Computed values

compound; space group; system; functional; calculated E_gap [eV]; expt.
Ba2O6SnZr; Fm-3m; -; RPBE; 3.6; BaZr0.5Sn0.5O3 (alloy, Pm-3m): band gap 4.2 eV (UV-vis diffuse reflectance at room temperature)
ordered PbS0.25Se0.5Te0.25; Pmm2; (001) plane strained biaxially by -3%; HSEsol; 0.6; -
MnO4Ti2; Fd-3m; +1% [001] uniaxial strain; PBEsol; 0.0; -
CoNiSi2; Pmn21; constrained to the PtNiSi2 lattice; r2SCAN; 0.0; -